Q: What does r2SCAN give for SrNa₂O₂ (space group P-3m1)?
A: The shear modulus is 44 GPa and the Young's modulus is 108 GPa.

Task: estimate the r2SCAN result for DyAl2Si2 (space group P-3m1) (remark: 4f moments left out).
Answer: net moment 0.00 μB per atom

Experimentally, K4OBr2 (I4/mmm) has a volume of 31.25 Å³/atom (diffraction).
Task: estimate the rev-vdW-DF2 result for K4OBr2 (space group I4/mmm).
Answer: volume 30.8 Å³ per atom

Task: estimate the r2SCAN result for Ce₂N₂Te (space group I4/mmm).
Answer: volume 20.4 Å³ per atom

Task: estimate the r2SCAN+rVV10 result for a neutral missing chlorine atom in InTl₂KCl₄ (space group Imm2).
Answer: change of the net moment by a vacancy 0.00 μB

Task: estimate the r2SCAN+rVV10, against HSE06's band edges result for phosphorus substituting for sulfur in NbK₃S₄ (space group Pnma).
Answer: defect's deepest level, from the nearer band edge 1.44 eV, defect's acceptor level, above the valence-band top 1.87 eV and defect's classical barrier to capture 0.53 eV

Q: What does HSE06 give for Ag₇CuPd₂ (space group Pm)?
A: The calculated band gap is 0.00 eV.

Task: estimate the r2SCAN+rVV10 result for the (110) BiBeSc₃ surface (space group Pm-3m).
Answer: surface energy 1.34 J/m²

Task: estimate the PBEsol result for SnInIr (space group P4/nmm).
Answer: net moment 0.00 μB per atom

Q: What does r2SCAN+rVV10 give for the (110) AuYTe surface (space group F-43m)?
A: The ionization potential is 4.64 eV.

In the lab, MgSe (phase not stated) shows a cohesive energy of 662 kJ/mol (heats of formation). In the lab, MgSe (rock salt, Fm-3m) shows a density of 4.21 g/cm³.
Task: estimate the r2SCAN result for wurtzite MgSe (space group P63mc).
Answer: density 3.26 g/cm³, energy above competing phases -728 meV/atom and cohesive energy 3.59 eV/atom

Task: estimate the r2SCAN result for the (110) CsCl-type BiTh surface.
Answer: work function 3.58 eV

Q: What does r2SCAN give for PaY₂PO₄ (space group R-3m)?
A: The calculated least direct gap is 1.44 eV.

Task: estimate the r2SCAN+rVV10 result for the (100) fcc nickel monohydride surface (no spin).
Answer: work function 4.91 eV

Q: What does VASP (PBE+U) give for 4-nm-thick Ca-doped Ga₁₈In₁₈N₃₆?
A: The level above the valence edge is 0.5029 eV, the log10 of the SRH lifetime is -6.05 s and the internal quantum efficiency at 1000 A/cm² is 36.1 %.

Task: estimate the r2SCAN result for Ti₂BCl₂ (space group R-3m).
Answer: net moment 0.00 μB per atom